1. Rb2CuVS4 (Fddd): PBE0 cell volume per atom 27.5 A^3/atom [expt.: volume 26.55 Å³/atom (293 K, diffraction)]
2. cerium monosilicide (CeSi) (Pnma): rVV10 cell volume per atom 23.9 A^3/atom [expt.: volume 24.42 Å³/atom (diffraction)]
3. Zr5Ge3 (P6_3/mcm): r2SCAN+D3 cell volume per atom 19.6 A^3/atom
4. indium metal (In) (I4/mmm): r2SCAN, at 300 K with vibrations cell volume per atom 27.2 A^3/atom [expt.: volume 25.49 Å³/atom (diffraction)]
5. Cr23C6 (Fm-3m): vdW-DF3-opt2 cell volume per atom 9.9 A^3/atom [expt.: volume 10.41 Å³/atom (diffraction)]
6. TlInP2Se6 (P-1): DFT-r2SCAN cell volume per atom 28.2 A^3/atom [expt.: volume 26.06 Å³/atom (175 K, diffraction)]
7. 211 MAX phase Nb2AlC: RPBE cell volume per atom 14.9 A^3/atom
8. cubic Laves phase ZrFe2: optB88-vdW cell volume per atom 14.3 A^3/atom [expt.: volume 14.83 Å³/atom (diffraction)]
9. tantalum(V) chloride (TaCl5) (C2/m): revPBE+D3 cell volume per atom 26.3 A^3/atom [expt.: volume 26.38 Å³/atom (193 K, diffraction)]
10. NaAlGe (P4/nmm): DFT-r2SCAN cell volume per atom 21.0 A^3/atom [expt.: volume 21.46 Å³/atom (diffraction)]
11. natalyite (NaVSi2O6): PBEsol, at 300 K with vibrations, on the crystal relaxed again in that cell volume per atom 10.8 A^3/atom [expt.: volume 10.67 Å³/atom (296 K, diffraction)]
12. Ba3Bi2TeO9 (P-3c1): rev-vdW-DF2 cell volume per atom 16.6 A^3/atom [expt.: volume 16.41 Å³/atom (diffraction)]
13. Co2B (I4/mcm): DFT-PBEsol cell volume per atom 8.4 A^3/atom [expt.: volume 8.85 Å³/atom (diffraction)]
14. vacancy-ordered double perovskite cesium hexabromostannate(IV) (Fm-3m): r2SCAN+D3 cell volume per atom 35.4 A^3/atom
15. Ag2PdO2 (Immm): PBE+D3 cell volume per atom 13.6 A^3/atom [expt.: volume 13.56 Å³/atom (diffraction)]
16. ilmenite NiTiO3 (R-3): revPBE+D3 (remark: D3 may have made this false) cell volume per atom 10.1 A^3/atom [expt.: volume 10.08 Å³/atom (diffraction)]
17. Pr2Te4O11 (C2/c): rev-vdW-DF2 cell volume per atom 15.5 A^3/atom [expt.: volume 15.30 Å³/atom (diffraction)]
18. Sr2(VO)3(SeO3)5 (Pnma): SCAN cell volume per atom 14.3 A^3/atom [expt.: volume 14.57 Å³/atom (293 K, diffraction)]
19. stage-1 rubidium graphite: vdW-DF2 cell volume per atom 14.2 A^3/atom
20. lithium azide (LiN3) (C2/m): B3LYP cell volume per atom 11.3 A^3/atom
21. elpasolite caesium sodium bismuth chloride: DFT-r2SCAN cell volume per atom 32.2 A^3/atom [expt.: volume 31.87 Å³/atom (298 K, diffraction)]
22. monoclinic GeP (C2/m): SCAN cell volume per atom 22.5 A^3/atom [expt.: volume 20.75 Å³/atom (90 K, diffraction)]
23. bütschliite K2Ca(CO3)2: DFT (LDA) cell volume per atom 12.8 A^3/atom [expt.: volume 13.76 Å³/atom (diffraction)]
24. AlB2-type chromium diboride (P6/mmm): LAK cell volume per atom 8.0 A^3/atom [expt.: volume 7.82 Å³/atom (diffraction)]